hexagonal Cl3 Cs1 Mg1 (P63/mmc) / DFT-LDA / volume: 25.6 Å³ per atom
trigonal In1 N2 Sc1 (P3m1) / DFT (PBEsol) / volume: 14.7 Å³ per atom
monoclinic Al4 In1 N5 (C2/m) / MACE-MPA-0+D3(BJ) (machine-learned potential) / volume: 9.1 Å³ per atom
triclinic As1 B5 Ga1 N5 (P1) / GFN1-xTB (tight binding) / volume: 12.3 Å³ per atom
GaSb-I / DFT (PBE) / volume: 30.0 Å³ per atom
MgO (Fm-3m) / rigid-ion Morse (force field) / volume: 9.5 Å³ per atom; vs measured: volume 9.33 Å³/atom (diffraction)
orthorhombic O1 Sn1 (Pmn21) / r2SCAN+rVV10 / volume: 19.0 Å³ per atom; vs measured: O1 Sn1 (P4/nmm): volume 17.46 Å³/atom (diffraction)
monoclinic Ir1 O8 V3 (P2/m) / DFT-LDA / volume: 9.6 Å³ per atom